Calculations on hexagonal Hf$_4$Ni$_3$ [P6/mmm] (on the lattice of Ta4Ni3) with DFT-PBEsol yield a density of states within about 0.2 eV of the Fermi energy of 0.626 states/eV per atom, a modulus of rigidity (Hill average) of 92.76 GPa, an isotropic Young's modulus in the Voigt–Reuss–Hill (VRH) scheme of 245.6 GPa, an elastic constant C$_{11}$ of 392.1 GPa, an elastic constant C$_{12}$ of 165.8 GPa and an elastic constant C$_{13}$ of 139.7 GPa.

Calculations on trigonal Ti$_2$SnPtS$_8$ [P3m1] with r2SCAN+rVV10 yield a CBM effective mass of 0.92 m_0.

With DFT-r2SCAN, we obtain for orthorhombic Sc$_2$CoRh$_3$Sn$_2$ [Fmmm] a density of states within about 0.2 eV of the Fermi energy of 0.578 states/eV per atom.

With HISS, we obtain for orthorhombic AgHg$_5$Cu [Imm2] (on the lattice of AgAu5Cu) a density of states within about 0.2 eV of the Fermi energy of 0.204 states/eV per atom.

Calculations on trigonal Ga$_3$Al$_5$N$_7$P [P3m1] with DFT (LDA) yield a theoretical VBM–CBM gap of 0.00 eV.

When unstrained BaCu2Se2 (Pnma) is measured, the volume is 21.75 Å³/atom (diffraction). With DFT-r2SCAN, we obtain for orthorhombic BaCu$_2$Se$_2$ [Pnma] (+1.5% biaxial strain in the (001) plane) a volume of 22.1 Å^3/atom.

Calculations on Al4N2PSb [Cm] with vdW-DF-cx yield a density of states within about 0.2 eV of the Fermi energy of 0.212 states/eV per atom.

With PBEsol+SOC, we obtain for rhombohedral CuInSTe [R3m] (remark: doubtful: it includes the strain energy of another functional's geometry) a ΔH$_f$ of -0.28 eV/atom.

With DFT (LDA), we obtain for cubic NbMo [Pm$\bar{3}$m] a ΔH$_f$ of -0.13 eV/atom.

Measurements on ZnSe (cubic, F-43m) find a formation enthalpy of -168 kJ/mol. With DFT-r2SCAN, we obtain for ZnSe [R-3m] (remark: doubtful: it includes the strain energy of another functional's geometry) a ΔH$_f$ of -0.70 eV/atom.

Calculations on monoclinic ordered Mg$_{0.25}$Zn$_{0.75}$Se [Cc] with r2SCAN+D3(BJ)-ATM yield a CBM effective mass of 0.15 m_0.

With DFT-PBEsol, we obtain for orthorhombic SrPb$_3$V$_2$O$_8$ [Amm2] a density of states within about 0.4 eV of the Fermi energy of 0.281 states/eV per atom, a near-E$_F$ spin polarization of 77.21 % and a largest on-site spin moment of 0.837 μB.

With SevenNet-l3i5 (machine-learned potential), we obtain for cubic Ru$_3$Ge [Pm$\bar{3}$m] a modulus of rigidity (Hill average) of 29.63 GPa, an isotropic Young's modulus in the Voigt–Reuss–Hill (VRH) scheme of 85.94 GPa, an elastic constant C$_{11}$ of 301.2 GPa, an elastic constant C$_{12}$ of 283.1 GPa, an elastic constant C$_{44}$ of 61.80 GPa and a ν$_{VRH}$ of 0.451.

Calculations on trigonal TaVSi$_3$C$_5$ [P3m1] with DFT-r2SCAN yield a ΔH$_f$ of -0.15 eV/atom.

Calculations on FeCoPtNi [Pmmm] (+1% uniaxial strain along [010]) with DFT-PBEsol yield a volume of 11.9 Å^3/atom.

With DFT-PBEsol, we obtain for hexagonal GdHgGa [P6$_3$/mmc] (+2% uniaxial strain along [1-100]) an average strain perpendicular to the loading direction of -0.617 %.

With DFT-PBEsol, we obtain for Hf2ZrSiO8 [Cmm2] a CBM effective mass of 0.75 m_0.

Calculations on tetragonal Y$_2$CoNi [P4/mmm] with DFT-PBEsol yield a density of states within about 0.2 eV of the Fermi energy of 0.622 states/eV per atom, a mean magnitude of the group velocity on the Fermi surface of 4.452 10⁵ m/s, a near-E$_F$ spin polarization of -3.33 %, a modulus of rigidity (Hill average) of 40.91 GPa, an isotropic Young's modulus in the Voigt–Reuss–Hill (VRH) scheme of 107.2 GPa and an elastic constant C$_{11}$ of 158.9 GPa.

Calculations on orthorhombic ordered Mg$_{0.2}$Hg$_{0.8}$Se$_{0.2}$Te$_{0.8}$ [Imm2] with DFT-HSE06 yield a theoretical minimum direct energy gap of 0.405 eV.

With DFT-r2SCAN, we obtain for Li4BaAs2 [R-3m] a theoretical VBM–CBM gap of 1.00 eV.

Calculations on rhombohedral CsPrS$_2$ [R$\bar{3}$m] with BEEF-vdW (remark: doubtful: the cells may be in different spin or electronic states, so their differences needn't come from the stated change) yield a density of states within about 0.2 eV of the Fermi energy of 1.881 states/eV per atom, a mean magnitude of the group velocity on the Fermi surface of 0.405 10⁵ m/s and a largest on-site spin moment of 1.960 μB.

Calculations on trigonal Sn$_4$CGe$_3$ [P3m1] with DFT-HSE06 yield a theoretical VBM–CBM gap of 0.00 eV.

Calculations on triclinic TaVTi$_2$Se$_8$ [P$\bar{1}$] (on the lattice of TaVSn2Se8) with DFT-HSE06 (remark: doubtful) yield a theoretical VBM–CBM gap of 0.29 eV.

With WC, we obtain for monoclinic Pd$_2$Pt$_7$AuAg [Cm] a theoretical VBM–CBM gap of 0.00 eV.